DFT results

We ran DFT (PBEsol) on ordered HgS0.5Se0.5 (P3m1) and found that its volume is 27.1 Å³ per atom.
We ran DFT-LDA on an ultrathin sheet of GeInSbTe4 (remark: doubtful) and found that its ionization potential is 5.48 eV.
When ordered Hf0.5Zr0.5O2 (P-4m2) (at 3 GPa) is calculated with DFT (PBEsol), the change in volume is -1.491 %.
We ran DFT (PBE) on ordered Ni2Hf0.5Zr0.5Si2 (Cmmm) and found that its density of states within about 0.2 eV of the Fermi level is 0.539 states/eV per atom.
We ran DFT (PBEsol) on InGaNAs (R3m) and found that its lowest optical phonon at the zone centre (negative if imaginary) is 71.19 cm⁻¹.
When an ultrathin sheet of GeSe (+1.5% biaxial strain in its plane) is calculated with DFT-LDA (remark: without LO-TO splitting), the highest zone-center phonon frequency is 242 cm⁻¹.
When ordered Sn0.25Ge0.25Si0.5O2 (P3) (at 8 GPa) is calculated with r2SCAN+D3(BJ), the theoretical smallest direct gap is 3.705 eV.
When the indium lanthanum niobium oxide InLaNb2O7 (I-4m2) is calculated with SevenNet-l3i5 (machine-learned potential), the lowest optical phonon at the zone centre (negative if imaginary) is -52.20 cm⁻¹.
When sphalerite ZnTe (+0.8% biaxial strain in the (001) plane) is calculated with PET-OMat-S (machine-learned potential), the volume is 29.7 Å³ per atom. In experiments on unstrained ZnTe (F-43m), the volume is 28.08 Å³/atom (diffraction).
When the niobium chromium nitride NbCrN2 (Pmm2) is calculated with DFT (PBE), the volume is 9.6 Å³ per atom.
When the barium tantalum oxide BaTaO3 (Pm-3m) is calculated with DFT (PBEsol), the density of states within about 0.2 eV of the Fermi level is 0.229 states/eV per atom.
We ran r2SCAN+D3(BJ) on the vanadium niobium carbide V2NbC3 (P-3m1) and found that its density of states at the Fermi level is 0.473 states/eV per atom.
We ran PBE+D4 on the indium telluride InTe (P-6m2) (+1.5% biaxial strain in the (0001) plane) and found that its volume is 36.0 Å³ per atom. When unstrained InTe (Fm-3m) is measured, the volume is 29.22 Å³/atom (diffraction).
We ran DFT (PBE) on Pb2ZrTiO6 (Pmm2) (started as Pm) (remark: without LO-TO splitting) and found that its highest zone-center phonon frequency is 718 cm⁻¹.
We ran r2SCAN+D3(BJ) on the Mg-Hg-Bi compound MgHgBi (F-43m) and found that its lowest optical phonon at the zone centre (negative if imaginary) is 84.65 cm⁻¹.
When ordered HgSe0.2Te0.8 (R3m) is calculated with DFT (PBEsol), the formation energy is -0.15 eV per atom.
We ran DFT (PBE) on TaNb2VO10 (Pm) (+0.75% uniaxial strain along [100]) and found that its theoretical smallest direct gap is 2.148 eV.
When LuSi2NbO8 (I-4m2) (+3% biaxial strain in the (001) plane) is calculated with DFT (PBEsol) (remark: doubtful), the energy relative to the unstrained cell is 20.69 meV/atom.
When the lanthanum iridium silicide LaIrSi3 (I4mm) (-3% biaxial strain in the (001) plane) is calculated with r2SCAN meta-GGA, the lowest optical phonon at the zone centre (negative if imaginary) is 122.5 cm⁻¹.
We ran DFT (PBEsol) on InGaAlN3 (Cm) (-1.5% biaxial strain in the (001) plane) and found that its theoretical smallest direct gap is 1.300 eV.
We ran revPBE on the Ti-Ag-Ga compound TiAgGa2 (Fm-3m) (on the lattice of TiAgAl2) and found that its density of states within about 0.2 eV of the Fermi level is 0.912 states/eV per atom and its mean Fermi velocity is 2.890 10⁵ m/s.
When SrCaRuTaO6 (F-43m) is calculated with DFT (PBEsol), the formation energy is -2.54 eV per atom.
We ran DFT (PBEsol) on ordered BaZr0.5Ti0.5O3 (Pmm2) (+0.8% uniaxial strain along [100]) and found that its lattice constant a is 4.135 Å, its lattice constant b is 8.094 Å, its lattice constant c is 4.153 Å, its density is 6.088 g/cm³, its mean distance to the nearest neighbour is 2.142 Å and its shortest distance from O to its first shell of neighbours is 1.822 Å.
We ran PET-OMAD-S (machine-learned potential) on the Ag-Cu-Sn compound Ag3Cu3Sn2 (Pm) (-3% biaxial strain in the (001) plane) and found that its energy relative to the unstrained cell is 8.339 meV/atom and its mean in-plane stress, positive in tension is -2.639 GPa.